| formula | symmetry | theory | result | measured |
|---|---|---|---|---|
| SrPtZn2 | R-3m | r2SCAN | mass density 7.808 g/cc; mean nearest-neighbour distance 2.711 Å; cell parameter a 4.358 Å; cell length c 16.04 Å; average of the 6 shortest interatomic distances from the Zn site 2.629 Å | - |
| Ba3SrGa4Si4 | P-6m2 | r2SCAN | mass density 4.727 g/cc; mean nearest-neighbour distance 2.792 Å; cell parameter a 8.445 Å; cell length c 5.067 Å; mean nearest-neighbour (NN) distance of strontium for a coordination number of 12 3.508 Å; mean nearest-neighbour (NN) distance of barium for a coordination number of 12 3.519 Å | - |
| α-Zr2N2S | - | r2SCAN | mass density 5.515 g/cc; mean nearest-neighbour distance 2.275 Å; cell parameter a 3.619 Å; cell length c 6.438 Å; average of the 4 shortest interatomic distances from the Zr site 2.148 Å | a = 3.605, c = 6.412 Å (diffraction) |
| BaTl2As2 | R-3m | r2SCAN | mass density 7.197 g/cc; mean nearest-neighbour distance 2.918 Å; cell parameter a 4.466 Å; cell length c 27.89 Å; average of the 4 shortest interatomic distances from the Tl site 2.831 Å | - |